Simulation summary

tetradymite Bi₂Te₂S; BEEF-vdW; calculated band gap: 0.6 eV; vs experimental value: band gap = 0.22 eV (polycrystal, from the Seebeck coefficient against temperature)
orthorhombic Zr₃Mo [Immm]; r²SCAN; calculated band gap: 0.0 eV
tetragonal SrBaTi₂N₄ [P4mm]; HSE06; calculated band gap: 1.8 eV
hexagonal Zr₃RhGa₅ [P-62m]; r²SCAN; calculated band gap: 0.0 eV
orthorhombic Al₂PAs [Pmc2₁], +1% uniaxial strain along [100]; DSH; calculated band gap: 2.5 eV
orthorhombic Ca₂Pd₂Sn [Immm]; r²SCAN-L; calculated band gap: 0.0 eV
trigonal ZnSiN₂ [P3m1], +1.5% uniaxial strain along [11-20]; r²SCAN; calculated band gap: 1.1 eV
trigonal TaTi₂SiC₄ [P3m1], -2.4% uniaxial strain along [0001]; OFR2; calculated band gap: 0.0 eV